We ran optB88-vdW on Pt3Ag2Cu2 in I4mm and found that its volume per atom is 15.1 Å³/atom.

When V3O in I-42m is calculated with PET-OMAD-S (machine-learned potential), the volume per atom is 11.1 Å³/atom.

We ran DFT-PBEsol on TaNb2Co2Al7 in Cm (-1.5% uniaxial strain along [010]) and found that its volume per atom is 14.6 Å³/atom.

When Li3AsSSe3 in Cm (Cm order with 50% unlike pairs) is calculated with DFT (r2SCAN), the volume per atom is 22.9 Å³/atom.

We ran DFT-PBEsol on CoAuCuBi3 in P-3m1 (-0.8% biaxial strain in the (11-20) plane) and found that its volume per atom is 21.1 Å³/atom.

We ran rVV10 on TiSnPt3Se10 in P3m1 and found that its volume per atom is 23.1 Å³/atom.

When C12H10N2Te2 in P1 (at 4.5 GPa) is calculated with r2SCAN+D3(BJ), the volume per atom is 9.7 Å³/atom.

When BaLaTi2N5 in P4/mmm (+0.5% uniaxial strain along [001]) is calculated with DFT-PBEsol, the volume per atom is 13.9 Å³/atom.

When L12 VCo3 is calculated with DFT-PBEsol, the volume per atom is 10.4 Å³/atom. Experiment gives VCo3 (P6/mmm) a volume of 11.21 Å³/atom (diffraction).

When Al3Te2Se2 in C2/m (+0.75% biaxial strain in the (100) plane) is calculated with DFT (r2SCAN), the volume per atom is 23.9 Å³/atom.

We ran hybrid DFT (HSE06) on Na2TeCl4Br2 in I4/mmm and found that its volume per atom is 30.0 Å³/atom.

When HfSn3S4Te4 in C2 is calculated with DFT-PBEsol, the volume per atom is 27.2 Å³/atom.

We ran DFT-PBEsol on Pd2Cd in P63/mmc and found that its volume per atom is 16.0 Å³/atom.

We ran MACE-MPA-0 (machine-learned potential) on ScIn2YN4 in Pmm2 and found that its volume per atom is 16.4 Å³/atom.

We ran vdW-DF-cx on Ni2Se3 in R-3m and found that its volume per atom is 16.8 Å³/atom.

When CaBiSeS in R3m is calculated with DFT-PBEsol, the volume per atom is 25.5 Å³/atom.

We ran DFT (r2SCAN) on Mn2Fe5Pt in Imm2 (remark: not the ground state; doubtful) and found that its volume per atom is 13.3 Å³/atom.

We ran PET-OMat-S (machine-learned potential) on BaMn2N3 in Cmcm and found that its volume per atom is 15.4 Å³/atom.

We ran DFT (r2SCAN) on Zn3SnHg2S6 in P1 (-2.4% uniaxial strain along [100]) and found that its volume per atom is 23.4 Å³/atom.

We ran HSE06+D3 on C10H6Te2 in P-1 (at 0.5 GPa) and found that its volume per atom is 12.5 Å³/atom. In the lab, C10H6Te2 (P-1) at ambient pressure shows a volume of 13.11 Å³/atom (298 K, diffraction).

We ran MEAM (force field) on Pt7Ni5 in Pmm2 (+1% biaxial strain in the (010) plane) and found that its volume per atom is 13.6 Å³/atom.

When VPO5 in P4/nmm (started as P4/nmm) is calculated with hybrid DFT (HSE06) (remark: doubtful: it relaxed to a cell whose proportions differ from the given one's by over 8%), the volume per atom is 12.6 Å³/atom. In the lab, VPO5 (Pnma) shows a volume of 11.87 Å³/atom (diffraction).

We ran MACE-MPA-0+D3(BJ) (machine-learned potential) on Mg4MnCd3S4Te4 in Cm (+1.5% uniaxial strain along [010]) and found that its volume per atom is 28.3 Å³/atom.

When CsGeTaS5 in P-1 is calculated with DFT (r2SCAN), the volume per atom is 27.5 Å³/atom.